Calculated properties

With DFT-PBEsol, we obtain for FeCoO2 (P-3m1) a magnetization M of 1.70 μ_B/atom.
With r²SCAN0, we obtain for ordered Ga0.5Al0.5N (#156) a calculated energy gap of 4.89 eV.
With RPBE, we obtain for Pb7S4Se3 (R-3m) (R-3m order with 29% unlike pairs) a ΔEf of -0.51 eV atom⁻¹.
With DFT-PBEsol, we obtain for a sheet of SnTe a calculated minimum direct band gap of 0.494 eV.
With DFT-PBE, we obtain for MgV3Sn (#166) an average volume per atom of 17.6 A^3/atom.
Calculations on a sheet of ordered MoS0.5Se1.5 with HSE06@PBE yield a calculated minimum direct band gap of 2.159 eV.
Calculations on MgBiSbSe4 (#12) with MACE-MPA-0+D3(BJ) (machine-learned potential) yield a bulk modulus B of 35 GPa.
Calculations on HfMoN2 (#25) with DFT-PBEsol yield a D_calc of 11.78 g/cm³, an average nearest-neighbor distance of 2.197 Å, a cell parameter a of 2.851 Å, a b lattice parameter of 2.942 Å, a unit cell dimension c of 5.084 Å and an average Hf-site bond length (6 nearest neighbors) of 2.234 Å.
With DFT-r2SCAN, we obtain for ScHg2SbO6 (Fm-3m) (remark: doubtful: it includes the strain energy of another functional's geometry) a ΔEf of -1.44 eV atom⁻¹.
Calculations on fluorite-type silicon dioxide (#225) with MACE-MPA-0 (machine-learned potential) yield an average volume per atom of 8.0 A^3/atom. Measurements on SiO2 (P3121) find a volume of 12.58 Å³/atom (diffraction).
With PET-MAD-S 1.6 (machine-learned potential), we obtain for MgCdTe2 (R3m) a ΔEf of -0.84 eV atom⁻¹.
With RPBE, we obtain for MnPd3 (#221) a DOS within ~0.2 eV of EF of 0.944 states/eV per atom, an average Fermi velocity of 3.381 10⁵ m/s, a spin polarization ratio near the Fermi energy of -3.89 % and a highest spin magnetic moment among all atomic sites of 3.742 μB. Experimentally, MnPd3 (tetragonal, I4/mmm) has an ordered moment of 4.1 μB (for Mn, 77 K).
Calculations on a sheet of Si3C5 (+0.8% biaxial strain in its plane) with MACE-MPA-0+D3(BJ) (machine-learned potential) yield a strain-induced change in total energy of 1.830 meV/atom and an avg. in-plane σ2D (tension > 0) of 1.896 N/m.
Calculations on Zn2SSe (P3m1) (-2.4% biaxial strain in the (0001) plane) with Stillinger-Weber (force field) yield a strain-induced change in total energy of 11.25 meV/atom and an average in-plane stress (tensile positive) of -3.790 GPa.
Calculations on zinc tin nitride (ZnSnN2) (#115) with r²SCAN+D3(BJ) yield a calculated energy gap of 0.22 eV.
With DFT-PBEsol, we obtain for ordered Mg0.25Zn0.75O (#156) (-2.4% biaxial strain in the (0001) plane) a calculated energy gap of 1.03 eV. When Mg0.25Zn0.75O (alloy, P63mc) is measured, the band gap is 3.83 eV (film, optical absorption).
With DFT-r2SCAN, we obtain for Ag3Al5 (#123) (+1% biaxial strain in the (001) plane) a calculated energy gap of 0.00 eV.
With DFT-PBE, we obtain for SnPbSeTe (P4/mmm) (-1.5% uniaxial strain along [001]) a strain-induced change in total energy of 2.711 meV/atom and an axial stress under uniaxial loading (tensile positive) of -1.846 GPa.
Calculations on Hf2CoNiSi2 (R3m) (+1% uniaxial strain along [0001]) with revTPSS yield a magnetization M of 0.15 μ_B/atom.
With DFT-r2SCAN, we obtain for cubic perovskite lead metastannate an average volume per atom of 13.4 A^3/atom. As measured, PbSnO3 (Fd-3m) has a volume of 15.39 Å³/atom (diffraction).
With PBE+D3(BJ), we obtain for WMo2ReS8 (P-6m2) (+1.2% biaxial strain in the (0001) plane) an average volume per atom of 17.5 A^3/atom.
With SevenNet-l3i5 (machine-learned potential), we obtain for TaWMo2C4 (#187) an average volume per atom of 12.5 A^3/atom.
With vdW-DF, we obtain for Hg2STe (P3m1) an average volume per atom of 33.6 A^3/atom.
With DFT (LDA), we obtain for CoAl2 (Cmmm) a lowest optical phonon frequency at Γ (imaginary shown as negative) of -109.9 cm^-1.